When dimolybdenum trioxide (Mo2O3) (No. 167) is calculated with DFT (r2SCAN), the unit-cell parameter a is 4.651 Å, the c is 16.82 Å, the mass density is 7.584 g/cc, the average nearest-neighbour interatomic distance is 2.051 Å, the shortest O–X distance (X in the first shell) is 2.051 Å and the distance from oxygen to the furthest atom in its first coordination sphere is 2.130 Å.
When stannite Cu2CdSnS4 (I-42m) (-1% uniaxial strain along [110]) is calculated with hybrid DFT (HSE06), the unit-cell parameter a is 5.589 Å, the c is 10.99 Å, the mass density is 4.708 g/cc, the average nearest-neighbour interatomic distance is 2.374 Å, the shortest Sn–X distance (X in the first shell) is 2.413 Å and the distance from tin to the furthest atom in its first coordination sphere is 2.416 Å. As measured, unstrained Cu2CdSnS4 (stannite, I-42m) has a = 5.586, c = 10.834 Å (300 K) and a density of 4.778 g/cm³ (300 K, X-ray).
We ran hybrid DFT (HSE06) on Al6GaSb4As3 (No. 160) (biaxial ε∥ = +3%, (0001) plane) and found that its unit-cell parameter a is 4.339 Å, its c is 71.38 Å, its mass density is 4.039 g/cc, its average nearest-neighbour interatomic distance is 2.570 Å, its shortest As–X distance (X in the first shell) is 2.467 Å and its distance from arsenic to the furthest atom in its first coordination sphere is 2.602 Å.
We ran DFT-PBEsol on CoSn4 (P4/nbm) (+1% biaxial strain in the (001) plane) and found that its unit-cell parameter a is 6.223 Å, its c is 5.673 Å, its mass density is 8.068 g/cc, its average nearest-neighbour interatomic distance is 2.682 Å, its shortest Co–X distance (X in the first shell) is 2.682 Å and its distance from cobalt to the furthest atom in its first coordination sphere is 2.682 Å.
We ran HSE06+D3 on alpha-CF4 (C2/c) (+0.5% biaxial strain in the (001) plane) and found that its unit-cell parameter a is 8.563 Å, its lattice parameter b is 4.325 Å, its c is 8.392 Å, its mass density is 2.166 g/cc, its average nearest-neighbour interatomic distance is 1.326 Å and its shortest C–X distance (X in the first shell) is 1.325 Å. Experiment gives CF4 (C2/c) a = 8.435, b = 4.32, c = 8.48 Å (diffraction, on the paper's own axes).
When Ba2HfSe4 (I4/mmm) is calculated with hybrid DFT (HSE06), the unit-cell parameter a is 5.149 Å, the c is 16.35 Å, the mass density is 5.892 g/cc and the average nearest-neighbour interatomic distance is 2.778 Å.
When Ru4CoAu4 (I4/mmm) is calculated with DFT-PBEsol, the unit-cell parameter a is 8.350 Å, the c is 3.806 Å, the mass density is 15.66 g/cc, the average nearest-neighbour interatomic distance is 2.637 Å, the shortest Co–X distance (X in the first shell) is 2.720 Å and the distance from cobalt to the furthest atom in its first coordination sphere is 2.908 Å.
We ran hybrid DFT (HSE06) on CdSbS2Cl (No. 12) and found that its unit-cell parameter a is 13.02 Å, its lattice parameter b is 3.876 Å, its c is 9.776 Å, its mass density is 4.492 g/cc, its average nearest-neighbour interatomic distance is 2.555 Å and its lattice parameter β (conventional cell) is 90.02 °.
We ran DFT (r2SCAN) on AuVO2 (R-3m) (at 15 GPa) and found that its unit-cell parameter a is 2.753 Å, its c is 20.02 Å, its mass density is 10.61 g/cc, its average nearest-neighbour interatomic distance is 2.010 Å and its mean bond length between the O site and its 4 nearest neighbours is 2.010 Å.
When Ni2PtCoSi4 (No. 6) (-2% strain applied along the [100] axis) is calculated with DFT (r2SCAN), the unit-cell parameter a is 5.104 Å, the lattice parameter b is 3.402 Å, the c is 5.763 Å, the mass density is 8.030 g/cc, the average nearest-neighbour interatomic distance is 2.287 Å and the shortest Co–X distance (X in the first shell) is 2.288 Å.
When monoclinic BiSrO3 is calculated with hybrid DFT (HSE06), the unit-cell parameter a is 5.942 Å, the lattice parameter b is 6.113 Å, the c is 10.35 Å, the mass density is 7.423 g/cc, the average nearest-neighbour interatomic distance is 2.211 Å and the lattice parameter β (conventional cell) is 124.9 °. Experimentally, BiSrO3 (P21/c) has a = 5.948 Å (diffraction refinement in P21/n, on the paper's own axes).
We ran HSE06+D3 on ordered ZrSe1.5Te0.5 (No. 12) and found that its unit-cell parameter a is 14.60 Å, its lattice parameter b is 3.835 Å, its c is 13.22 Å, its mass density is 5.505 g/cc, its average nearest-neighbour interatomic distance is 2.703 Å and its lattice parameter β (conventional cell) is 116.9 °.